Computed values

KLaHf2O6 (Pmm2), on the lattice of KLaTi2O6
functional: PBE+U
calculated minimum direct band gap: 3.672 eV

Sn3S5Se (P3m1)
functional: optB88-vdW
calculated minimum direct band gap: 1.123 eV

In2GaAlN4 (Pm)
functional: GW (G0W0 from PBE)
calculated minimum direct band gap: 1.675 eV

Sn3Si5 (P-43m), -1.2% uniaxial strain along [111]
functional: B3LYP
calculated minimum direct band gap: 1.667 eV

HgZnS2 (P63mc), at 4.5 GPa
functional: HSE06@PBE
calculated minimum direct band gap: 1.498 eV

CdPbSTe (R3m)
functional: HSE06
calculated minimum direct band gap: 2.232 eV

AgInI2 (I4/mcm), +1% biaxial strain in the (110) plane
functional: LDA (VWN)
calculated minimum direct band gap: 0.803 eV

manganese sulfide (P6_3/mmc), at 3 GPa
functional: r2SCAN+rVV10
calculated minimum direct band gap: 0.683 eV

GeSi2N4 (Cc), +0.5% uniaxial strain along [010]
functional: LDA
calculated minimum direct band gap: 3.343 eV

bismuth antimonate (Cmmm), +1.6% uniaxial strain along [001]
functional: GW (G0W0 from PBE)
calculated minimum direct band gap: 2.597 eV

copper antimony disulfide (Pnma)
functional: PBEsol
calculated minimum direct band gap: 0.941 eV
lab value: smallest direct gap = 1.6 eV (300 K, optical absorption)

hexagonal InGaO3 (P6_3/mmc)
functional: PBE0
calculated minimum direct band gap: 4.202 eV
lab value: InGaO3 (β-Ga2O3 type, C2/m): band gap = 3.3 eV (approximate)

Y5AlN6 (P-6m2)
functional: HSE06@PBE
calculated minimum direct band gap: 2.280 eV

Sn2WSiO8 (R3m), at 0.5 GPa
functional: r²SCAN
calculated minimum direct band gap: 2.634 eV

CaMgS2 (R-3m), on the lattice of SrMgS2
functional: PBE
calculated minimum direct band gap: 2.893 eV

PbBeS2 (P-6m2)
functional: HSE06
calculated minimum direct band gap: 1.720 eV

LaYAl2O6 (R32), -1% uniaxial strain along [0001]
functional: AM05
calculated minimum direct band gap: 4.532 eV

Cs2Pb2Cl3Br3 (Pmm2)
functional: rSCAN
calculated minimum direct band gap: 2.145 eV
lab value: CsPbBr1.5Cl1.5 (alloy, Pnma): band gap = 2.6 eV (diffuse reflectance)

InAlN2 (Pmn2_1)
functional: PBE0@PBE
calculated minimum direct band gap: 2.818 eV
lab value: Al0.5In0.5N (alloy, wurtzite, P63mc): optical gap = 2.56 eV (film, sputtered on sapphire, degenerate n-type 10^20-10^21 cm-3, Burstein-Moss shifted)

CsI (Fm-3m)
functional: PBEsol
calculated minimum direct band gap: 3.910 eV
lab value: CsI (Pm-3m): band gap = 6.2 eV

In2GaPSb2 (Imm2), +1.8% shear strain between [100] and [001]
functional: mBJ
remark: doubtful: the gap is so narrow that the bands may be crossed or inverted
calculated minimum direct band gap: 0.092 eV

Zn2SnTe3 (P3m1), on the lattice of Zn2GeTe3
functional: r²SCAN
calculated minimum direct band gap: 1.168 eV

zinc metasilicate ilmenite
functional: GW (G0W0 from PBE)
calculated minimum direct band gap: 6.341 eV

MgZn2O3 (Cmc21), +3% biaxial strain in the (001) plane
functional: PBE+D3(BJ)
calculated minimum direct band gap: 1.527 eV
lab value: MgZn2O3 (alloy, P63mc): band gap = 3.99 eV (film, optical transmission)